Calculations on tetragonal ScIn₃ (I4/mmm) (in the YIn₃ lattice) with DFT (PBEsol) yield a (ρλ)_ab of 12.01 10⁻¹⁶ Ω m² and a ρ0λ along c of 9.980 10⁻¹⁶ Ω m².
With DFT (PBEsol), we obtain for TeS (P63mc) a density of states within about 0.2 eV of the Fermi energy of 0.404 states/eV per atom, an average band velocity magnitude at EF of 2.879 10⁵ m/s and a relative total energy (P1 phase taken as zero) of 406.5 meV/atom.
Calculations on hexagonal VB₂ (P6₃/mmc) with HSE06 hybrid DFT yield a volume of 8.1 Å³ per atom. Experimentally, VB2 (P6/mmm) has a volume of 7.93 Å³/atom (295 K, diffraction).
With r2SCAN meta-GGA, we obtain for Ti3Mn (Immm) (at 1.5 GPa) a lattice parameter along the a axis of 3.037 angstrom, a lattice constant b of 4.422 angstrom, a cell parameter along the c axis of 8.928 angstrom, a crystallographic density Dx of 5.498 g/cc, an average nearest-neighbor distance of 2.499 angstrom and a smallest first-neighbour distance of titanium of 2.438 angstrom.
With Stillinger-Weber (force field), we obtain for orthorhombic Zn₃Se₂Te (Imm2) a bulk elastic modulus of 75 GPa.
With DFT (PBEsol), we obtain for orthorhombic Hg₄MgZnSe₄Te₂ (C222) a calculated band-gap energy of 0.00 eV.
With PET-MAD-S 1.6 (machine-learned potential), we obtain for Y2Zr2PbSb (Imma) a formation enthalpy of -0.77 eV/atom.
Calculations on In4Al3P6Sb (Cm) (+4.5% shear strain between [001] and [010]) with DFT (PBEsol) yield an E_strain of 6.526 meV/atom and a tangential stress of 1.919 GPa.
With r2SCAN meta-GGA, we obtain for tetragonal Ba₂LaNbO₆ (I4/m) (under uniaxial strain of -1.6% in the [100] direction) (remark: without LO-TO splitting) a highest-frequency Γ mode without LO–TO splitting of 771 cm⁻¹.
With r²SCAN+rVV10, we obtain for Si7Ge9 (P3m1) (remark: doubtful: it includes the strain energy of another functional's geometry) a formation enthalpy of 0.03 eV/atom.
With r2SCAN meta-GGA, we obtain for Y6MoO12 (R-3) (+3% shear strain between [11-20] and [1-100]) an E_strain of 2.313 meV/atom and a tangential stress of 1.836 GPa.
With HSE06 hybrid DFT, we obtain for monoclinic K₂CdSnS₃Se (Cm) a lowest q = 0 optical phonon frequency ν_opt (minus sign if imaginary) of 55.73 cm⁻¹.
With HSEsol, we obtain for tetragonal BaCaBiF (P4/nmm) a calculated band-gap energy of 1.52 eV.
With DFT-LDA, we obtain for tetragonal BeSiSb₂ (I-42d) a C13 of 44.04 GPa, a C33 of 109.1 GPa, a C44 of 53.06 GPa, a VRH Poisson's ratio of 0.229, a longitudinal sound velocity vl (polycrystalline) of 5.003 km/s and a transverse sound velocity vt of the polycrystalline aggregate of 2.965 km/s.
With DFT (PBEsol), we obtain for orthorhombic TaAlSi (Fdd2) (remark: without LO-TO splitting) a highest-frequency Γ mode without LO–TO splitting of 416 cm⁻¹.
With DFT (PBEsol), we obtain for tetragonal HfTi₃C₂N₂ (I4/mmm) (remark: without LO-TO splitting) a highest-frequency Γ mode without LO–TO splitting of 711 cm⁻¹.